Computed values

Rb₂KCu₃Bi₂ [R3̄m], on the lattice of Rb2KCu3Sb2
functional: r²SCAN
median energy of the optical transitions: 3.103 eV

Re₂AlGaSi₂ [I4̄m2]
functional: HSE06
energy relative to the P4mm order: 3.508 meV/atom

InGaSe₂ [P4/mmm]
functional: r²SCAN
volume: 23.0 Å³ per atom

Ru3Pt [Imm2], +3% shear strain between [100] and [010]
functional: SevenNet-l3i5 (machine-learned potential)
energy relative to the unstrained cell: 2.779 meV/atom
shear stress: 2.057 GPa

Au₅In₂ [Cccm]
functional: PBEsol
remark: without LO-TO splitting
top optical phonon: 165 cm⁻¹

Mn₃IrRhSe₈ [Cm], at 1 GPa
functional: LDA
remark: not the ground state
net moment: 0.78 μB per atom

XeF4 [I4/m], at 2 GPa
functional: evGW@r²SCAN
theoretical smallest direct gap: 8.397 eV

LuAsO₃ [R3m]
functional: HSE06
remark: doubtful: two programs disagree under PBEsol
mean electron mass: 0.83 electron masses

C₂HCl₅ [Pnma], +2.4% uniaxial strain along [001]
functional: r²SCAN+D4
volume: 21.5 Å³ per atom

Mg₂Cu [Fm3̄m]
functional: r²SCAN
density: 3.081 g/cm³
mean distance to the nearest neighbour: 2.698 Å
lattice constant a: 6.230 Å
shortest distance from Cu to another atom: 2.698 Å

WSn₂S₄Se₂ [P3m1]
functional: rev-vdW-DF2
energy of formation: -0.30 eV per atom

Pd6CoIn2 [C2/m]
functional: PET-OMat-S (machine-learned potential)
volume: 16.1 Å³ per atom

BeCd3TeSe3 [R3m]
functional: r²SCAN
energy of formation: -0.68 eV per atom

ZnRhSi₂ [P4/nmm], +3% uniaxial strain along [010]
functional: PBEsol
density of states within about 0.2 eV of the Fermi level: 0.301 states/eV per atom
energy relative to the unstrained cell: 4.046 meV/atom
uniaxial stress, positive in tension: 2.386 GPa

RbZnCO₃F [P6̄m2]
functional: SevenNet-0 (machine-learned potential)
energy of formation: -1.69 eV per atom

FePdP [P4/nmm]
functional: r²SCAN-L
net moment: 0.27 μB per atom

Eu2H3I [P-3m1]
functional: WC
largest spin moment on one atom: 6.808 μB

La₂NiO₄ [I4/mmm], +4.5% uniaxial strain along [001]
functional: r²SCAN
remark: not the ground state; doubtful
density of states within about 0.2 eV of the Fermi level: 0.195 states/eV per atom
spin polarisation near the Fermi level: -62.89 %

MgAl₂PbO₆ [R3]
functional: r²SCAN
bulk modulus: 187 GPa

Cu₂Al₂SeTe₃ [C2]
functional: PBEsol
hole mass (harmonic mean over directions): 0.244 m_e

CCl₂OS [P2₁/c]
functional: rMS-RPBEl
theoretical band gap: 3.30 eV

SmCo₃B [Pm3̄m], on the lattice of SmRh3B
functional: SevenNet-l3i5 (machine-learned potential)
bulk modulus: 41 GPa

In₂Ga₂PSb₃ [P3m1]
functional: PET-OMAD-S (machine-learned potential)
volume: 29.3 Å³ per atom

β-GaSe [P63/mmc], +2% uniaxial strain along [11-20]
functional: r²SCAN+D3(BJ)
theoretical smallest direct gap: 1.255 eV
experiment: unstrained GaSe (P63/mmc): smallest direct gap 1.97 eV (powder, diffuse reflectance)

VCo₂Si₃ [R3m], +1.5% uniaxial strain along [0001]
functional: vdW-DF2
theoretical band gap: 0.00 eV

HgZn₃Se₃Te [Imm2]
functional: HSE06
theoretical band gap: 0.99 eV

Ag₂InGaO₄ [P3̄1m]
functional: PBEsol
onset of strong absorption (10 per μm): 2.945 eV
reflectance at 589 nm: 21.71 %
refractive index at 589 nm: 2.744
extinction coefficient at 589 nm: 0.032
refractive index at 193 nm: 1.472
extinction coefficient at 193 nm: 0.769

Nb₄W₂PtCu [R3̄m]
functional: SevenNet-0 (machine-learned potential)
elastic constant C44: 15.18 GPa
Poisson's ratio (Hill average): 0.463
longitudinal speed of sound in a polycrystal: 4.253 km/s
transverse speed of sound in a polycrystal: 1.118 km/s
elastic Debye temperature: 148.8 K

HFeOSe [Pm], -1% biaxial strain in the (010) plane
functional: r²SCAN
net moment: 0.06 μB per atom

Ag₄Cl₂IBr [Ama2]
functional: GW (G0W0@HSE06)
theoretical band gap: 2.73 eV

S [C2/c], +1.5% biaxial strain in the (100) plane, other dimensions held
functional: HSE06+D3
mean distance to the nearest neighbour: 2.028 Å
shortest distance from S to its first shell of neighbours: 2.021 Å
longest distance from S to its first shell of neighbours: 2.055 Å

CoAg₆Cu₅ [Immm]
functional: PBEsol+DMFT
largest lasting moment of a d shell in the paramagnet: 1.789 μB
largest instantaneous moment of a d shell: 1.916 μB